First-principles data

BaSeTe [Fmmm] (+1% biaxial strain in the (010) plane) was studied in GLLB-SC, where its computed band gap equals 1.1 eV. A 2D slab of HfSe$_4$V (+4% biaxial strain in its plane) was studied in DFT (PBEsol), where its computed band gap equals 0.0 eV. Within LDA (VWN), Pb$_2$SeTe [R-3m] is found to have a computed band gap of 0.4 eV. In the lab, PbSe0.5Te0.5 (alloy, Fm-3m) shows a band gap of 0.3 eV (300 K, optical gap). B$_5$CHf$_2$Zr$_4$ [P3m1] (-3% uniaxial strain along [0001], other dimensions held) was studied in DFT (PBEsol), where its computed band gap equals 0.0 eV. B$_2$NP [P-6m2] was studied in GW (G0W0@PBE), where its computed band gap equals 0.8 eV. CHf$_5$N$_4$ [C2/m] (-1% uniaxial strain along [010]) was studied in DFT (PBE), where its computed band gap equals 0.0 eV. AuInP$_2$ [P-4m2] was studied in DFT (PBE), where its computed band gap equals 0.0 eV. Within HSE06 hybrid DFT, FeAs2 [Pnnm] is found to have a computed band gap of 1.3 eV. In experiments on it, the band gap is 0.2 eV (marcasite, single crystal, electrical resistivity). Within PBE0, tetragonal rutile O$_2$Sn is found to have a computed band gap of 3.1 eV. Experiment gives O2Sn (P42/mnm) a band gap of 3.8 eV (rutile, powder, UV-vis-NIR diffuse reflectance). In3NSb2 [Immm] was studied in r2SCAN+D4, where its computed band gap equals 0.0 eV. Within r2SCAN meta-GGA, δ-NW [P-6m2] (+0.8% biaxial strain in the (0001) plane) is found to have a computed band gap of 0.0 eV. Within DFT-LDA, HfWO5 [Pmm2] is found to have a computed band gap of 1.0 eV. Within r2SCAN meta-GGA, CN$_4$Nb$_4$Zr [R3m] (at 7.5 GPa) is found to have a computed band gap of 0.0 eV. Within HSE06@PBE, LiSbO2 [Pmma] (+1% biaxial strain in the (001) plane) is found to have a computed band gap of 2.5 eV. MgS$_2$Se$_2$Zn$_3$ [P3m1] was studied in HSE06@PBE, where its computed band gap equals 2.4 eV. Within DFT (PBEsol), C$_2$O$_6$Sn [C222] is found to have a computed band gap of 2.3 eV.